First-principles data

PET-OMat-S+D3(BJ) (machine-learned potential) predicts that Mo1 S3 Te1 W1 in P3m1 (+3% biaxial strain in the (0001) plane) has a V/N of 19.8 Å^3/atom.
SevenNet-0 (machine-learned potential) predicts that Cd1 S3 Se1 Zn3 in R3m (+1% biaxial strain in the (0001) plane) has a V/N of 22.7 Å^3/atom.
MACE-MPA-0 (machine-learned potential) gives GeSi3O8 in C2 a V/N of 15.7 Å^3/atom.
optB88-vdW gives wurtzite zinc selenide (+2% biaxial strain in the (0001) plane) a V/N of 24.8 Å^3/atom. Experimentally, unstrained ZnSe (P63mc) has a volume of 22.39 Å³/atom (diffraction).
PBEsol+D3 predicts that CdI2-type magnesium iodide has a V/N of 33.2 Å^3/atom. Experiment gives it a volume of 34.18 Å³/atom (150 K, diffraction).
PW91 gives Al1 Co1 Mo2 in F-43m a V/N of 14.2 Å^3/atom.
GFN1-xTB (tight binding) predicts that corundum-type Ti2O3 in R-3c (+0.5% uniaxial strain along [0001]) has a V/N of 9.5 Å^3/atom. In experiments on unstrained Ti2O3 (R-3c), the volume is 10.53 Å³/atom (diffraction).
GGA-PBEsol gives Al1 La2 O6 Y1 in P3m1 a V/N of 13.5 Å^3/atom.
GGA-PBEsol gives Ca1 Se1 Te1 Zn1 in P3m1 a V/N of 31.5 Å^3/atom.
MACE-MPA-0 (machine-learned potential) predicts that AgSi3 in P63/mmc has a V/N of 16.3 Å^3/atom.
GGA-PBEsol gives Ag1 Br2 In1 in R3m (at 3 GPa) a V/N of 27.9 Å^3/atom.
PET-OMat-S (machine-learned potential) predicts that Ba1 Co1 O1 S1 in Cmcm (+1% biaxial strain in the (100) plane) has a V/N of 20.5 Å^3/atom.
GGA-PBE gives antiperovskite Co3ZnC a V/N of 10.4 Å^3/atom.
SevenNet-0 (machine-learned potential) predicts that As1 F1 Mg1 Zn1 in P3m1 has a V/N of 22.3 Å^3/atom.
PBE+D3 gives Li2N2S3O3 in C2 (+1% uniaxial strain along [100]) a V/N of 13.8 Å^3/atom.
GGA-PBEsol predicts that Hf1 Zr1 in P-6m2 (-1.5% biaxial strain in the (0001) plane) has a V/N of 21.6 Å^3/atom.
GGA-PBEsol gives Fe1 H6 Mg1 Zn1 in F-43m a V/N of 6.8 Å^3/atom.
rigid-ion Morse (force field) gives rock-salt SrO in Fm-3m (at 5 GPa) a V/N of 16.1 Å^3/atom. When SrO (Fm-3m) at ambient pressure is measured, the volume is 17.19 Å³/atom (298 K, diffraction).
GGA-PBEsol gives gamma-LiV2O5 a V/N of 11.7 Å^3/atom. As measured, it has a volume of 11.66 Å³/atom (diffraction).
SevenNet-0 (machine-learned potential) predicts that Li8 O6 W1 in R-3 has a V/N of 9.0 Å^3/atom.
rigid-ion Morse (force field) gives Ba3Ti2SnO9 in P4/mmm (at 12 GPa) a V/N of 12.4 Å^3/atom.
GGA-PBEsol predicts that Li3Ni3AgO8 in R-3m (at 10 GPa) has a V/N of 8.5 Å^3/atom.
MACE-MPA-0 (machine-learned potential) predicts that TiO2 in P3121 (+3.6% biaxial strain in the (0001) plane) has a V/N of 20.5 Å^3/atom. When unstrained TiO2 (P42/mnm) is measured, the volume is 10.41 Å³/atom (diffraction).
Stillinger-Weber (force field) predicts that Hg6 S1 Se5 in P3m1 has a V/N of 27.6 Å^3/atom.
GGA-PBEsol predicts that O6 Sn1 Sr2 Ti1 in Fm-3m (+1% biaxial strain in the (001) plane) has a V/N of 12.8 Å^3/atom.
PBEsol+D3 predicts that SnMgO2 in P4mm (remark: doubtful: it relaxed to a cell whose proportions differ from the given one's by over 8%) has a V/N of 16.6 Å^3/atom.
r2SCAN+SOC gives rock-salt sodium bromide in Fm-3m a V/N of 26.1 Å^3/atom. In the lab, it shows a volume of 26.64 Å³/atom (diffraction).
PET-OMat-S (machine-learned potential) gives Pt6PbSb in P4/mmm (-1.5% uniaxial strain along [110]) a V/N of 17.3 Å^3/atom.
GFN1-xTB (tight binding) predicts that Mo1 Nb3 S8 in R3m has a V/N of 16.2 Å^3/atom.
PET-OMat-S (machine-learned potential) gives body-centered cubic rubidium a V/N of 90.4 Å^3/atom. In the lab, it shows a volume of 88.56 Å³/atom (90 K, diffraction).
SevenNet-l3i5 (machine-learned potential) gives As1 Au8 Sb3 in P4mm a V/N of 20.9 Å^3/atom.
CHGNet 0.3.0 (machine-learned potential) gives Cd2 Mg1 O4 Zn1 in Cmc21 (-1.2% biaxial strain in the (010) plane) a V/N of 14.4 Å^3/atom.